Computed values

Q: What does optB88-vdW give for AgAlSiSe4 (#82)?
A: The theoretical smallest direct gap is 2.044 eV.

Task: estimate the r²SCAN result for GeSi5 (#156).
Answer: theoretical smallest direct gap 1.130 eV

Q: What does evGW0@r2SCAN give for C2H2N2S2 (#61)?
A: The theoretical smallest direct gap is 5.457 eV.

Task: estimate the HSE06+D3(BJ) result for C12H10Cl2ZnN2O4 (#2).
Answer: theoretical smallest direct gap 4.023 eV

Task: estimate the GW (G₀W₀@PBE) result for M-carbon (C) (#12).
Answer: theoretical smallest direct gap 5.923 eV
As measured, C (diamond, Fd-3m) has a smallest direct gap of 7.12 eV (single crystal, 133 K, reflectance).

Task: estimate the HSE result for CaAl2S4 (#97) (+1.6% uniaxial strain along [100], other dimensions held).
Answer: theoretical smallest direct gap 4.794 eV
Experiment gives unstrained CaAl2S4 (Fddd) a band gap of 4.83 eV (single crystal, 13 K, optical absorption).

Q: What does HSE give for Ba3CaAg4Se2Te2F4 (#107) (+2.4% biaxial strain in the (001) plane, other dimensions held)?
A: The theoretical smallest direct gap is 1.846 eV, the energy relative to the unstrained cell is 7.844 meV/atom and the mean in-plane stress, positive in tension is 2.323 GPa.

Task: estimate the rVV10 result for C11H13ClN2O (#2).
Answer: theoretical smallest direct gap 3.006 eV